Calculations on a neutral Al monovacancy (VAl) (next to 1 As and 3 Sb) in Al₃AsSb₂ (#8) (calculated in a cell of 30 atoms) with PBE0 (remark: doubtful) yield a computed largest E_g near the Fermi energy of 0.816 eV.
Calculations on MnNi₂Ge₂ (#63) with GGA-PBEsol yield a net magnetization of 0.7 μB per atom.
With r²SCAN, we obtain for Cd2SSe (P4/nmm) a heat of formation of -0.7 eV per atom.
Calculations on neutral antisite Ga on the Se sublattice (GaSe) in a sheet of gallium(II) selenide (calculated in a cell of 36 atoms) with r²SCAN (remark: doubtful) yield a vacuum work function of 5.1 eV.
Calculations on Ge substituting for Sn (GeSn) in ordered Sn₀.₂₅Si₀.₇₅C (#160) (substitution level 1/4) with GGA-PBE yield a cell length a of 3.205 Å, a c lattice constant of 31.54 Å, a mean distance between the dopant and its 4 nearest neighbours of 1.976 Å and a relative change in volume per atom of -2.018 %.
Calculations on neutral antisite Se on the S sublattice (SeS) in MoSSe (#62) (calculated in a cell of 24 atoms) with r2SCAN+D3(BJ) yield a computed largest E_g near the Fermi energy of 0.992 eV and a computed HOMO-LUMO energy gap ΔE_HL of 0.992 eV. Experimentally, MoSSe (P3m1) has a band gap of 1.96 eV (film, 1 layer, 13 K, scanning tunnelling spectroscopy).
With r2SCAN+D4, we obtain for a 2D slab of SO₆I₂ (#15) (1 monolayer) an EA of 5.3 eV.
With GGA-PBEsol, we obtain for Ge substituting for Bi (Ge_Bi) in tetragonal scheelite bismuth orthovanadate (#88) (substitution level 1/4) a total spin moment m_s of the cell of 1 μ_B and a maximum local spin moment of 0.132 μ_B.